At the HSE06+D3(BJ) level, C8H6I4 (P-1) (P = 3 GPa) shows a computed band gap of 3.0 eV.
According to SevenNet-0 (machine-learned potential), MoP2 (Cmc21) (+0.8% equibiaxial strain in (001)) has an energy relative to the unstrained cell of 0.911 meV/atom and a mean in-plane stress, positive in tension of 1.341 GPa.
According to r2SCAN, K5AuBi2 (R-3m) (remark: doubtful) has a hole mass (harmonic mean over directions) of 0.773 m_e.
At the MACE-MPA-0 (machine-learned potential) level, double perovskite MgLa2GeO6 (-3% equibiaxial strain in (0001)) shows an energy relative to the unstrained cell of 22.88 meV/atom and a mean in-plane stress, positive in tension of -10.63 GPa.
At the LDA level, PNbO4 (C2/c) shows an electron effective mass of 0.85 m_e.
According to PET-OMat-S (machine-learned potential), HfMnRhNi (F-43m) has a volume of 15 Å³/atom.
According to HISS, CaCu2O3 (Pmmn) (uniaxial strain ε = -3% along [100]) has a volume of 12 Å³/atom.
According to vdW-DF, Na5H4F (R-3m) (+0.5% equibiaxial strain in (0001)) has a volume of 14 Å³/atom.
At the SevenNet-l3i5 (machine-learned potential) level, Ru2RhNi2Co5 (R-3m) shows a lowest optical phonon at the zone centre (negative if imaginary) of 61.64 cm⁻¹.
At the SevenNet-0 (machine-learned potential) level, Ga2Al6N4Sb3As (Cm) (remark: doubtful: it relaxed to a cell whose proportions differ from the given one's by over 8%) shows a volume of 18 Å³/atom.
According to HSE06+D3, HRhS2 (Pmn21) (+0.8% equibiaxial strain in (010)) has a longest distance from Rh to its first shell of neighbours of 2.388 Å and a strain normal to the (010) plane of -0.909 %.
At the r2SCAN level, CoPt2Fe (P4/mmm) shows a density of states within about 0.2 eV of the Fermi level of 0.647 states/eV per atom, a mean Fermi velocity of 4.565 10⁵ m/s, a spin polarisation near the Fermi level of -55.49 % and a largest spin moment on one atom of 3.224 μB.
According to PET-OMat-S (machine-learned potential), Na2CdSiSeS3 (Cmm2) has a volume of 22 Å³/atom.
According to r²SCAN+D3(BJ), Ti2Ta2Se7Te (Pm) has a density of 6.951 g/cm³, a mean distance to the nearest neighbour of 2.580 Å, a lattice constant a of 6.127 Å, a lattice constant b of 3.527 Å, a lattice constant c of 12.58 Å and a β of the conventional cell of 90.07 °.
At the r2SCAN level, SnS2 (P21/c) shows a volume of 29 Å³/atom.
According to LDA+SOC, NbMn2Ga (Fm-3m) (FM) has a computed band gap of 0.0 eV.
According to LDA, MgSe2 (Pnnm) has a volume of 22 Å³/atom.
At the PET-OMat-S (machine-learned potential) level, Co2Pd2Cu (I4mm) shows a shear modulus (Hill average) of 64.49 GPa, a Young's modulus (Hill average) of 171.4 GPa, an elastic constant C11 of 268.9 GPa, an elastic constant C12 of 91.44 GPa, an elastic constant C13 of 146.3 GPa and an elastic constant C33 of 199.7 GPa.
At the LDA (VWN) level, Ru3Ge (Fm-3m) (on the lattice of Fe3Ge) shows a density of states within about 0.2 eV of the Fermi level of 1.348 states/eV per atom, a mean Fermi velocity of 2.452 10⁵ m/s and a largest spin moment on one atom of 0.000 μB.
At the PBEsol+SOC level, CaCuSb2 (P4/nmm) shows a density of states within about 0.2 eV of the Fermi level of 0.454 states/eV per atom.
According to PBEsol, CdHgZn2Te4 (Pm) has a lowest optical phonon at the zone centre (negative if imaginary) of 26.33 cm⁻¹.
According to HSE06, Rb2SiSb2 (Ibam) (+0.5% equibiaxial strain in (010)) has a lattice constant a of 7.712 Å, a lattice constant b of 14.65 Å, a lattice constant c of 7.068 Å, a density of 3.681 g/cm³, a mean distance to the nearest neighbour of 3.052 Å and a shortest distance from Si to its first shell of neighbours of 2.608 Å.
Measurements on C28H18N2O2 (P21/c) find a volume of 9.75 Å³/atom (296 K, diffraction). According to r²SCAN+D3(BJ), C28H18N2O2 (P21/c) has a volume of 9 Å³/atom.
According to PBEsol, InB3N3Sb (Cm) has a density of states within about 0.2 eV of the Fermi level of 0.191 states/eV per atom.